DFT results

## CeCoSi in P4/nmm, ε_[001] = +0.75%, uniaxial
r²SCAN+rVV10 results
theoretical VBM–CBM gap: 0.00 eV
measured: unstrained CeCoSi (P4/nmm): band gap 0 eV (a metal, no gap)

## W2MoAl7Co in Cm
PBEsol+SOC results
theoretical VBM–CBM gap: 0.00 eV

## Ba2SrSn3O9 in C2/m, on the lattice of Ba2SrTi3O9
PBE0 results
theoretical VBM–CBM gap: 5.08 eV

## C₂₆H₁₂Cl₄GaTe₁₄ in P2₁/m
HSE06+D3(BJ) results
theoretical VBM–CBM gap: 0.00 eV